rock-salt CsF (space group Fm-3m) by r²SCANh → computed band gap 7.06 eV [lab value: band gap = 9.8 eV (NaCl structure)]
Ba2RuH6 (space group Fm-3m, cubic) by DFT (r2SCAN) → mass density 4.89 g cm⁻³, energy above the convex hull of competing phases -191 meV/atom, cohesive energy E_c 3.38 eV/atom
BaSrCaP2 (space group Cmc2_1, orthorhombic) by r²SCANh → net magnetization 0.00 μB/atom
MnTe (space group F-43m) by r²SCAN+rVV10 → mass density 4.91 g cm⁻³, energy above the convex hull of competing phases 17 meV/atom, cohesive energy E_c 3.52 eV/atom [lab value: MnTe (P63/mmc): cohesive energy = 585 kJ/mol (heats of formation); MnTe (α, NiAs type, P63/mmc): density = 6.14 g/cm³ (from older lattice constants, X-ray lattice constants)]
NaCl-type silver iodide by diffusion Monte Carlo on cohesion (with LDA's fixed nodes) → diffusion Monte Carlo cohesive energy 2.35 eV/atom [lab value: AgI (phase not stated): cohesive energy = 453.23 kJ/mol (enthalpy of atomisation at 298 K)]
K2S2O7 (space group C2) by DFT (r2SCAN) → net magnetization 0.00 μB/atom
Cs2Zn2(SO4)3 (space group P1, triclinic) by DFT (r2SCAN) → mass density 3.18 g cm⁻³, energy above the convex hull of competing phases 38 meV/atom, cohesive energy E_c 4.22 eV/atom
MgMn4Te5 (space group I-4, tetragonal) by a study of an altermagnet's splitting in HSE06 (with r²SCAN+rVV10's k-mesh correction) → HSE06-calculated average altermagnetic (AM) splitting of opposite-spin bands 0.039 eV
Pb2Ru2O7 (space group P2/c, monoclinic) by DFT (r2SCAN) → atomic volume 16.8 Å³ per atom
manganese tellurite (space group Pnma, orthorhombic) by r²SCAN+U → computed minimum direct band gap 3.28 eV
Cs2PbPdCl6 (space group I4/mmm), no spin by r²SCAN+rVV10 → atomic volume 29.8 Å³ per atom
BiSeI (space group Pnma) by r²SCAN+D4 → atomic volume 33.7 Å³ per atom [lab value: volume = 32.34 Å³/atom (293 K, diffraction)]
ferberite (FeWO4) (space group P2/c) by r²SCAN+U → maximum local magnetic moment 3.45 Bohr magnetons, saturation magnetization 0.00 T [lab value: ordered moment = 4.75 μB (for Fe, at 30 K, by neutron diffraction, on a powder)]
orthorhombic antiperovskite Ca3SiO (space group Pnma, orthorhombic) by DFT (PBE) → atomic volume 21.1 Å³ per atom [lab value: volume = 20.98 Å³/atom (diffraction)]
TlSn2IrS6 (space group C2/m, monoclinic) by hybrid DFT (HSE06) → computed minimum direct band gap 2.14 eV
CsBaCl3 (space group Cmcm, orthorhombic) by hybrid DFT (HSE06) → computed band gap 6.51 eV